Within GGA-PBEsol, NbTaV2Si4 (niobium tantalum vanadium silicide) (Pmmm) (lattice fixed to that of HfTaV2Si4) is found to have an average nearest-neighbor distance of 2.534 angstrom and a mean distance d_avg of the 12 nearest atoms from the Nb site of 2.765 angstrom.

Within PBE+D3(BJ), 3C-aluminum nitride is found to have an average volume per atom of 10.4 A^3/atom. As measured, AlN (P63mc) has a volume of 10.43 Å³/atom (diffraction).

TaNb4 intermetallic (Fmmm) was studied in GGA-PBE, where its calculated electronic band gap equals 0.00 eV.

MnNbBr6 (P-31m) was studied in rev-vdW-DF2, where its average volume per atom equals 28.6 A^3/atom.

SrPd2As2 (strontium palladium arsenide) (I4/mmm) was studied in GGA-PBE, where its D_calc equals 7.319 g/cc, its average nearest-neighbor distance equals 2.735 angstrom, its length of lattice vector a equals 4.441 angstrom, its lattice parameter c equals 10.36 angstrom and its mean distance d_avg of the 4 nearest atoms from the Pd site equals 2.570 angstrom. As measured, SrPd2As2 (I4/mmm) has a = 4.383, c = 10.179 Å.

B2 CuSc (Pm-3m) was studied in MACE-MPA-0 (machine-learned potential), where its average volume per atom equals 17.3 A^3/atom. Measurements on it find a volume of 17.26 Å³/atom (diffraction).

Ti4Nb3Al9 (P4/mmm) (-1% biaxial strain in the (001) plane) was studied in PET-OMAD-S (machine-learned potential), where its average volume per atom equals 15.8 A^3/atom.

Within DFT-LDA, rock salt lanthanum monotelluride is found to have a c44 of 7.64 GPa and a Poisson's ratio ν_H in the Hill approximation of 0.338.

TiVCo2Si2 (titanium vanadium cobalt silicide) (Pmc21) (uniaxial strain ∥ [001]: +2.4%) was studied in PET-OMat-S (machine-learned potential), where its average volume per atom equals 12.6 A^3/atom.

Within r2SCAN+rVV10, HfPtS4 (P2/m) (-3.6% biaxial strain in the (100) plane) is found to have a calculated electronic band gap of 0.76 eV.

ZrSnO4 (zirconium tin oxide) (Pnc2) (lattice fixed to that of TiSnO4) was studied in GGA-PBE, where its calculated electronic band gap equals 3.48 eV.

Within GW (G0W0@PBE), aluminum thiophosphate (AlPS4) (I222) is found to have a calculated electronic band gap of 4.05 eV.